DFT (PBE) predicts that Co₂Fe₂Ni in I4mm has a density of states at the Fermi energy of 0.842 states/eV per atom, a spin polarization around the Fermi energy of -49.48 % and a largest atomic spin magnetic moment of 2.565 μ_B.
DFT (PBEsol) gives ordered Mg₀.₇₅Zn₀.₂₅F₂ in Cmmm (remark: doubtful) a directionally averaged hole effective mass (harmonic mean) of 2.086 m₀.
DFT (PBEsol) gives InGaNSb in P3m1 (-3% equibiaxial strain in (0001)) an ε⊥ (normal to the (0001) plane) of 2.765 %.
DFT (PBE) gives B2 CoHf (remark: not the ground state) a density of states N(E) averaged over approximately EF ± 0.2 eV of 1.114 states/eV per atom, an average Fermi velocity of 4.036 10⁵ m/s and a largest atomic spin magnetic moment of 0.000 μ_B.
r2SCAN meta-GGA gives InBN₂ in P3m1 a crystallographic density Dx of 6.040 g/cc, a mean NN distance of 1.705 angstrom, a lattice constant a of 3.068 angstrom, a c-axis length of 5.181 angstrom and an average of the 4 shortest interatomic distances from the B site of 1.753 angstrom.
GLLB-SC predicts that 1T-HfS2 in P-3m1 has a theoretical min. direct gap of 2.754 eV.
GFN1-xTB (tight binding) gives PbGe7 in P3m1 (remark: without LO-TO splitting) a highest-frequency Γ mode without LO–TO splitting of 224 1/cm.
rVV10 predicts that VPtTe₄ in P2/m has a lattice constant a of 5.946 angstrom, a b lattice parameter of 3.935 angstrom, a c-axis length of 6.979 angstrom, a crystallographic density Dx of 7.693 g/cc, a mean NN distance of 2.748 angstrom and an angle β between the conventional lattice vectors a and c of 90.86 degrees.
MACE-MPA-0 (machine-learned potential) predicts that scandium tantalate (ScTaO₄) in Pnc2 (+1.6% uniaxial strain parallel to [001]) (remark: without LO-TO splitting) has a highest-frequency Γ mode without LO–TO splitting of 821 1/cm.
r2SCAN meta-GGA predicts that C14 Laves phase ZrCr₂ has a density of states N(E) averaged over approximately EF ± 0.4 eV of 0.849 states/eV per atom.
PBE+D3(BJ) predicts that HfZr₂Se₆ in C2/m has a volume of 24.3 Å^3/atom.
DFT (PBE) gives MgCdZn₂O₄ in Pm (+0.8% equibiaxial strain in (001)) a lattice constant a of 5.471 angstrom, a b lattice parameter of 3.389 angstrom, a c-axis length of 5.829 angstrom, a crystallographic density Dx of 5.094 g/cc, a mean NN distance of 2.024 angstrom and a min. Zn–1NN distance of 1.973 angstrom.
PBE+U predicts that EuYNi₂B₈ in I4/mmm has a largest atomic spin magnetic moment of 6.620 μ_B.
PET-OMAD-S+D3(BJ) (machine-learned potential) gives ScBi2SbSe6 in R3m a volume of 25.0 Å^3/atom.
GFN1-xTB (tight binding) predicts that a nanosheet of niobium disulfide (NbS₂) has a density of states N(E) averaged over approximately EF ± 0.2 eV of 1.474 states/eV per atom and an in-plane ⟨Y2D⟩ of 47.86 N/m.
DFT (PBE) predicts that ZrTiSiGe in Pmm2 has a density of states N(E) averaged over approximately EF ± 0.2 eV of 0.436 states/eV per atom.
HSE06@PBE predicts that lithium zinc thiophosphate (LiZnPS₄) in I4̄ (at a pressure of 1 GPa) has a theoretical min. direct gap of 4.164 eV.
When GeO2 (P42/mnm) is measured, the volume is 9.23 Å³/atom (diffraction). DFT (PBE) predicts that α-cristobalite germanium dioxide in P4₁2₁2 has a volume of 15.8 Å^3/atom.
r2SCAN meta-GGA predicts that YAl₂GaO₆ in R3 has a conduction-band effective mass of 0.40 m₀.
r2SCAN meta-GGA gives Ru₃Ir in Pmm2 (ε_biax = +1.5% in the (010) plane, all other strains zero) a density of states N(E) averaged over approximately EF ± 0.2 eV of 0.817 states/eV per atom, an average Fermi velocity of 5.782 10⁵ m/s, a strain energy of 15.01 meV/atom and a mean in-plane stress σ∥ (positive = tensile) of 11.45 GPa.
MACE-MPA-0 (machine-learned potential) gives La₂Mn₂O₃Se₂ in I4/mmm (-1% uniaxial strain parallel to [100]) a strain energy of 0.679 meV/atom and a σ_uniaxial (tensile > 0) of -1.171 GPa.
DFT-LDA gives TiSi2 in Fm-3m a density of states N(E) averaged over approximately EF ± 0.2 eV of 1.088 states/eV per atom, an average Fermi velocity of 3.404 10⁵ m/s and a largest atomic spin magnetic moment of 0.000 μ_B.
DFT (PBE) gives orthorhombic zinc germanium nitride in Pna2₁ (ε_biax = +2.4% in the (010) plane, all other strains zero) a conduction-band effective mass of 0.14 m₀.
DFT (PBE) gives NaLiSbNbS₆ in R3 a theoretical electronic band gap of 0.58 eV.
DFT (PBEsol) gives SnGe₂N₄ in R3m (+3.6% shear, axes [11̄00] and [112̄0]) a theoretical min. direct gap of 0.921 eV.
rev-vdW-DF2 predicts that NbSn2S6 in P-3m1 (at 3 GPa) has a density of states N(E) averaged over approximately EF ± 0.2 eV of 0.257 states/eV per atom.
DFT (PBE) gives a nanosheet of NbOBrI (+1.5% in-plane biaxial strain) a strain energy of 3.228 meV/atom and an average in-plane stress σ2D (+ tensile, − compressive) of 1.022 N/m.
DFT (PBEsol) predicts that NaLi₂Te₃ in P6̄2m has a density of states N(E) averaged over approximately EF ± 0.4 eV of 0.338 states/eV per atom.
PBE+D3(BJ) predicts that Pt₂V₂S₇Te in P3m1 has a density of states N(E) averaged over approximately EF ± 0.4 eV of 0.583 states/eV per atom, a spin polarization around the Fermi energy of -14.37 % and a largest atomic spin magnetic moment of 0.575 μ_B.
DFT (PBEsol) gives elpasolite Rb₂KFeF₆ (keeping the Rb₂KScF₆ lattice) (remark: doubtful) a theoretical electronic band gap of 1.74 eV.
When ZnS (P63mc) is measured, the shear modulus is 33.3 GPa (single crystal), the Young's modulus is 87.3 GPa (single crystal), the C11 is 122 GPa (single crystal, ultrasonic), the C12 is 66.3 GPa, the C13 is 50.9 GPa and the C33 is 140 GPa (single crystal, ultrasonic). PET-OMat-S (machine-learned potential) predicts that wurtzite zinc sulfide has a shear modulus (VRH average) of 34.83 GPa, an aggregate Young's modulus Y (VRH) of 90.18 GPa, a stiffness matrix element C11 of 122.9 GPa, a stiffness matrix element C12 of 54.38 GPa, a stiffness matrix element C13 of 41.34 GPa and a stiffness matrix element C33 of 138.3 GPa.
PET-OMat-S (machine-learned potential) gives AlGaNP in Pm (+0.75% shear, axes [001] and [100]) a wavenumber of the lowest-lying optical phonon at the Brillouin zone centre (negative if imaginary) of 57.44 1/cm.